compound & space group & system & method & calculated band gap [eV] & measured \\
\hline
MoSe$_2$ (molybdenum(IV) selenide) & - & two-dimensional structure, lattice fixed to that of MoS$_2$ & HSE06@PBE & 1.8 & - \\
Nb$_2$TaCN$_2$ & Imm2 & - & SCAN & 0.0 & - \\
TiGeO4 & Cmmm & on the lattice of SnGeO4 & GW (G0W0 from PBE) & 2.3 & - \\
ZrTiTe4 & - & sheet & PBE & 0.0 & - \\
ordered W$_{0.5}$Mo$_{0.5}$S$_2$ & - & two-dimensional structure, in-plane strain: +0.75%, biaxial & HSE06 & 2.1 & - \\
PbCsCl$_2$Br perovskite & P4/mmm & +2.4% biaxial strain in (100), no Poisson relaxation & revPBE+D3(BJ) & 2.0 & unstrained PbCsCl2Br (alloy, Pnma): band gap 2.88 eV \\
WMoO6 & Pc & +2.4% shear strain between [001] and [010] & HSE06@PBE & 3.4 & - \\
InGa3N4 & P-43m & - & PBE0 & 2.6 & InGa3N4 (alloy, P63mc): band gap 2.55 eV (film, 105 nm, 295 K, optical transmission) \\
HgTe (mercury(II) telluride) & P6$_3$/mmc & - & optB88-vdW & 0.0 & HgTe (F-43m): band gap 0 eV (a semimetal, at an unstated temperature) \\
hexagonal yttrium monoaluminate & P6$_3$/mmc & - & GW (G0W0 from PBE) & 5.4 & - \\
antiperovskite InNi$_3$N & - & - & HSE06 & 0.0 & - \\
Pb$_7$S$_4$Se$_3$ & R$\bar{3}$m & -3% [11$\bar{2}$0] uniaxial strain & HSE03 & 0.3 & - \\
cubic lead(II) titanate & - & Pm-3m starting model & r2SCAN & 1.9 & - \\
ZnBa$_2$N$_2$ & I4/mmm & -3% biaxial strain in (100), no Poisson relaxation & PBE0@PBE & 1.5 & - \\
AlInCdTe$_4$ & - & two-dimensional structure & HSE06@PBE & 0.8 & - \\
NaAg2PS4 & I-42m & -3.6% uniaxial strain along [001] & HSE06@PBE & 2.8 & - \\
AlIn$_6$P$_2$As$_5$ & Cm & - & TPSS & 0.3 & - \\
Ga2PAs & P-4m2 & - & HSE06 & 1.7 & Ga2PAs (alloy, F-43m): band gap 2.0 eV (300 K) \\
ordered SnS$_{1.4}$Se$_{0.6}$ & P3m1 & - & PBE0@PBE & 1.8 & SnS1.4Se0.6 (alloy, P-3m1): band gap 1.65 eV (300 K, optical absorption) \\
GaSc$_2$N$_3$ & I4/mmm & - & LDA & 0.3 & - \\
In$_2$PI & P3m1 & - & r2SCAN+D3(BJ) & 0.0 & - \\
ordered AlP$_{0.25}$As$_{0.5}$Sb$_{0.25}$ & Cm & lattice fixed to that of Ga$_4$PAs$_2$Sb & HSE06 & 1.6 & - \\
SnSTe & P$\bar{6}$m2 & lattice fixed to that of WSTe & HSEsol & 0.0 & - \\
Ga3NAs2 & P3m1 & on the lattice of Ga3NSb2 & PBE & 0.0 & - \\